Within MACE-MPA-0 (machine-learned potential), Sc3BiSeO5 (P21/m) is found to have a formation enthalpy of -2.7 eV atom⁻¹. Within SevenNet-0 (machine-learned potential), cubic GeP<sub>2</sub> (Pa-3) is found to have a K<sub>0</sub> of 75 GPa. Zn2TiO4 (P4322) (+0.75% biaxial strain in the (001) plane) was studied in r²SCAN, where its cell volume per atom equals 11 A^3/atom. In the lab, unstrained Zn2TiO4 (P4322) shows a volume of 10.81 Å³/atom (diffraction). Within TASK, Ba4NiSbO8 (Cmmm) is found to have a magnetization M of 0.1 μB per atom.